{"formula": "rhombohedral LaAgPdIn", "sg": "No. 160", "xc": "PET-OMat-S (machine-learned potential)", "shear modulus (VRH average) [GPa]": 18.30, "Young's modulus (Voigt–Reuss–Hill average) [GPa]": 50.07, "C11 [GPa]": 95.44, "C12 [GPa]": 71.72, "C13 [GPa]": 40.89, "C33 [GPa]": 83.65}
{"formula": "tetragonal V₄WC₄", "sg": "No. 87", "xc": "PBEsol+DMFT", "largest lasting magnetic moment of any d shell in the paramagnetic regime [Bohr magnetons]": 0.068, "largest unscreened (instantaneous) d-shell local moment [Bohr magnetons]": 1.737, "effective mass enhancement": 1.144}
{"formula": "tetragonal MnAgZnIn", "sg": "No. 99", "case": "under uniaxial strain of -0.75% in the [110] direction", "xc": "r²SCAN", "lowest zone-center optical phonon frequency (negative if imaginary) [cm⁻¹]": 74.66}
{"formula": "orthorhombic Ca₄MgTe₂S₃", "sg": "No. 44", "xc": "r²SCAN", "remark": "doubtful", "average electron effective mass [m_0]": 0.46}
{"formula": "tetragonal BaSrAg₂Te₂F₂", "sg": "No. 99", "xc": "GGA-PBEsol", "ε(0)": 14.4}
{"formula": "monoclinic Y₅ScN₄", "sg": "No. 12", "xc": "GGA-PBEsol", "DOS near E_F (about ±0.4 eV) [states/eV per atom]": 0.444, "shear modulus (VRH average) [GPa]": 55.11, "Young's modulus (Voigt–Reuss–Hill average) [GPa]": 140.8, "largest normal-mode wavenumber at the simulation cell's Brillouin-zone center [cm⁻¹]": 510.6, "energy of mixing ΔE_mix (reference states: Sc₃N₂ and Y₃N₂, both in space group P-3m1) [meV atom⁻¹]": 39.65, "ν (Hill average)": 0.277}
{"formula": "tetragonal MoRuNi₂", "sg": "No. 139", "xc": "GGA-PBEsol", "DOS near E_F (about ±0.2 eV) [states/eV per atom]": 1.304, "mean Fermi velocity ⟨v_F⟩ [10⁵ m/s]": 2.591, "shear modulus (VRH average) [GPa]": 119.2, "Young's modulus (Voigt–Reuss–Hill average) [GPa]": 312.7, "C11 [GPa]": 391.6, "C12 [GPa]": 248.9}
{"formula": "LiGaS2", "sg": "I-42d", "xc": "mBEEF", "atomic volume [Å^3/atom]": 19.8, "lab value": "LiGaS2 (Pna21): volume = 19.90 Å³/atom (diffraction)"}
{"formula": "tetragonal SrCu₂O₂", "sg": "No. 141", "xc": "WC", "formation energy per atom [eV atom⁻¹]": -1.38}
{"formula": "ThOHCl", "sg": "R-3m", "xc": "r²SCAN+D3(BJ)", "formation energy per atom [eV atom⁻¹]": -2.62}
{"formula": "hexagonal NbRu₃", "sg": "No. 194", "xc": "LDA", "DOS near E_F (about ±0.2 eV) [states/eV per atom]": 1.319}
{"formula": "monoclinic Na₄GaICl₄", "sg": "No. 12", "xc": "r²SCAN", "calculated E_g [eV]": 4.02}
{"formula": "trigonal SrMg₂SbBi", "sg": "No. 156", "xc": "WC", "calculated E_g [eV]": 1.03}
{"formula": "tetragonal ScInAl₂N₄", "sg": "No. 115", "case": "P = 10 GPa", "xc": "r²SCAN", "atomic volume [Å^3/atom]": 12.0}
{"formula": "rhombohedral YPdAg₄", "sg": "No. 160", "xc": "MACE-MPA-0 (machine-learned potential)", "lowest zone-center optical phonon frequency (negative if imaginary) [cm⁻¹]": 30.79}
{"formula": "monoclinic Al₅Ga", "sg": "No. 5", "xc": "GGA-PBEsol", "remark": "doubtful: the cell and its end members may not have kept one structure", "alloy formation energy referenced to the R-3m phases of gallium and aluminum [meV atom⁻¹]": -28.59}
{"formula": "orthorhombic Zr₂Nb₂CO₃", "sg": "No. 65", "case": "same cell size and shape as Zr₂Nb₂CN₃", "xc": "HSEsol", "calculated E_g [eV]": 0.00}
{"formula": "B8 magnesium telluride", "case": "+1.5% (0001) biaxial strain, out-of-plane dimension fixed", "xc": "TASK", "calculated E_g [eV]": 2.73, "lab value": "unstrained MgTe (F-43m): band gap = 3.67 eV (2 K)"}
{"formula": "tetragonal YHfZr₂N", "sg": "No. 123", "xc": "mBEEF", "calculated E_g [eV]": 0.00}
{"formula": "orthorhombic Sc₂Co₂Al", "sg": "No. 71", "xc": "TASK", "calculated E_g [eV]": 0.00}
{"formula": "tetragonal CsK₄CuO₂Se", "sg": "No. 123", "case": "under uniaxial strain of -0.75% in the [001] direction", "xc": "MACE-MPA-0 (machine-learned potential)", "atomic volume [Å^3/atom]": 29.6}
{"formula": "Mg2ZnBN3", "sg": "P63/mmc", "xc": "GAM", "average electron effective mass [m_0]": 0.24}
{"formula": "monoclinic RbKSb₂F₈", "sg": "No. 5", "xc": "GGA-PBEsol", "atomic volume [Å^3/atom]": 18.8}
{"formula": "tetragonal GaAlP₂", "sg": "No. 115", "case": "-1.6% (110) biaxial strain", "xc": "PET-OMat-S (machine-learned potential)", "atomic volume [Å^3/atom]": 20.5}
{"formula": "monoclinic sulfur(VI) oxide (SO₃)", "sg": "No. 14", "case": "+1.5% (001) biaxial strain", "xc": "rVV10", "lowest zone-center optical phonon frequency (negative if imaginary) [cm⁻¹]": 45.05}
{"formula": "orthorhombic Ti₂RuAl₅", "sg": "No. 65", "xc": "rev-vdW-DF2", "formation energy per atom [eV atom⁻¹]": -0.46}
{"formula": "rhombohedral Sc₂SbS", "sg": "No. 166", "xc": "SOGGA", "lowest zone-center optical phonon frequency (negative if imaginary) [cm⁻¹]": 166.2}
{"formula": "tetragonal BeNa₂SnS₄", "sg": "No. 82", "xc": "PET-OMat-S (machine-learned potential)", "compression modulus [GPa]": 35}
{"formula": "trigonal TiZrTaSe₆", "sg": "No. 156", "case": "+1.5% (0001) biaxial strain", "xc": "HSE12", "calculated E_g [eV]": 0.00}
{"formula": "MgBeZn4Te6", "sg": "P3m1", "xc": "r²SCAN", "lowest zone-center optical phonon frequency (negative if imaginary) [cm⁻¹]": 25.49, "directionally averaged lattice thermal conductivity κ_L at 300 K [W/(m K)]": 10.69, "κ_L (⊥ c, 300 K) [W/(m K)]": 12.08, "average κ_L at 300 K (isotopically pure) [W/(m K)]": 11.05}
{"formula": "cubic Ra₂ZrSnO₆", "sg": "No. 225", "case": "+1% (001) biaxial strain", "xc": "r²SCAN", "remark": "without LO-TO splitting", "maximum zone-center phonon frequency (no LO-TO splitting) [cm⁻¹]": 720}
{"formula": "TiNbAl", "sg": "P63/mmc", "xc": "MACE-MPA-0 (machine-learned potential)", "shear modulus (VRH average) [GPa]": 73.84, "Young's modulus (Voigt–Reuss–Hill average) [GPa]": 192.6, "C11 [GPa]": 277.0, "C12 [GPa]": 132.0, "C13 [GPa]": 87.48, "C33 [GPa]": 304.3}